Q: What does DFT (PBEsol) give for AlIn$_{2}$O$_{6}$Sc in P4/mmm, tetragonal?
A: The K$_{0}$ is 165 GPa.

Task: estimate the DFT (PBEsol) result for C$_{2}$SiZr in P3m1, trigonal.
Answer: conduction-band effective mass 3.35 m0

Q: What does DFT (PBEsol) give for CdGeO$_{3}$ in R$\bar{3}$c, rhombohedral (remark: doubtful)?
A: The ε(0) is 50.4.

Q: What does DFT-LDA give for AlB3N4 in Pmm2?
A: The computed bandgap energy is 2.32 eV.

Q: What does PET-OMat-S (machine-learned potential) give for PSbSiZn in Pmm2, orthorhombic?
A: The G$_{VRH}$ is 31.53 GPa, the Young's modulus (Voigt–Reuss–Hill average) is 80.87 GPa, the Poisson's ratio (Voigt–Reuss–Hill average) is 0.282, the longitudinal wave speed c$_{L}$ in a polycrystal is 4.893 km s⁻¹, the shear sound speed (polycrystalline) is 2.695 km s⁻¹ and the θ$_{D}$ from elastic constants is 312.0 K.

Task: estimate the DFT (PBEsol) result for CdMgSSe in P3m1, trigonal (+0.75% biaxial strain parallel to (0001)).
Answer: E$_{strained}$ − E$_{unstrained}$ 0.723 meV per atom and mean biaxial stress (tension positive) 0.635 GPa

Task: estimate the DFT-LDA result for GeSi$_{3}$Ti$_{3}$Zr in Pm, monoclinic (-1.2% biaxial strain parallel to (001)).
Answer: mean density of states in a window of roughly ±0.2 eV centred on E$_{F}$ 0.320 states/eV per atom

Q: What does rSCAN give for PbSn$_{4}$Te$_{5}$ in I4/mmm, tetragonal (+1% [100] uniaxial strain)?
A: The volume is 33.1 Å^3/atom.

Q: What does DFT (PBE) give for A-type O$_{3}$Y$_{2}$?
A: The hole effective mass (harmonic mean over directions) is 0.913 m0.

Q: What does r2SCAN meta-GGA give for In2PAs in Pmn21?
A: The shear sound speed (polycrystalline) is 2.487 km s⁻¹ and the θ$_{D}$ from elastic constants is 274.9 K.

Q: What does HSE06@PBE give for a freestanding sheet of As$_{2}$S$_{3}$?
A: The conduction band minimum below the vacuum level is 3.48 eV.

Task: estimate the DFT (PBE) result for CeAl4 in I4/mmm.
Answer: magnetic moment 0.14 μ_B/atom

Task: estimate the PET-OMAD-S (machine-learned potential) result for C$_{6}$NbTa$_{4}$Ti in Cm, monoclinic (-4.5% [010] uniaxial strain).
Answer: volume 10.6 Å^3/atom

Q: What does DFT-LDA give for O$_{4}$ScTa in P$\bar{4}$m2, tetragonal (remark: doubtful: it includes the strain energy of another functional's geometry)?
A: The ΔH$_{f}$ is -3.45 eV/atom.

Task: estimate the SCAN result for Hf$_{2}$KLaO$_{6}$ in Amm2, orthorhombic.
Answer: computed minimum direct band gap 4.266 eV

Task: estimate the PET-MAD-S 1.6 (machine-learned potential) result for In2AsSb in P3m1 (remark: without LO-TO splitting).
Answer: maximum zone-center phonon frequency (no LO-TO splitting) 205 cm⁻¹

Task: estimate the GFN1-xTB (tight binding) result for Ge$_{5}$Si in P$\bar{3}$m1, trigonal (-2% biaxial strain parallel to (0001)).
Answer: lowest zone-center optical phonon frequency (negative if imaginary) 27.85 cm⁻¹

Q: What does DFT (PBEsol) give for VGaP in P-62m?
A: The mean density of states in a window of roughly ±0.2 eV centred on E$_{F}$ is 0.726 states/eV per atom.

Task: estimate the DFT-LDA result for Ru2B3 in P63/mmc (-1% biaxial strain in the (0001) plane).
Answer: volume 9.0 Å^3/atom
As measured, unstrained Ru2B3 (P63/mmc) has a volume of 9.36 Å³/atom (diffraction).

Task: estimate the DFT-LDA result for a nanosheet of VReSe4.
Answer: conduction band minimum below the vacuum level 4.41 eV

Q: What does PET-OMat-S (machine-learned potential) give for rutile O$_{2}$Ti in P4$_{2}$/mnm, tetragonal (-0.75% biaxial strain parallel to (001))?
A: The volume is 10.6 Å^3/atom.
Experiment gives unstrained O2Ti (P42/mnm) a volume of 10.39 Å³/atom (300 K, diffraction).

Task: estimate the r2SCAN meta-GGA result for BiNbO4 in P-4m2 (remark: without LO-TO splitting).
Answer: maximum zone-center phonon frequency (no LO-TO splitting) 591 cm⁻¹
In the lab, BiNbO4 (Pnna) shows a highest zone-centre phonon of 894 cm⁻¹ (powder, Raman scattering at room temperature).

Q: What does HSE06@PBE give for ZnSnO3 in C2/m?
A: The computed bandgap energy is 2.58 eV.
In the lab, ZnSnO3 (phase not stated) shows a band gap of 3.5 eV (1e+20 carriers per cm³).

Task: estimate the DFT-LDA result for Ge7Si in P3m1 (remark: without LO-TO splitting).
Answer: maximum zone-center phonon frequency (no LO-TO splitting) 395 cm⁻¹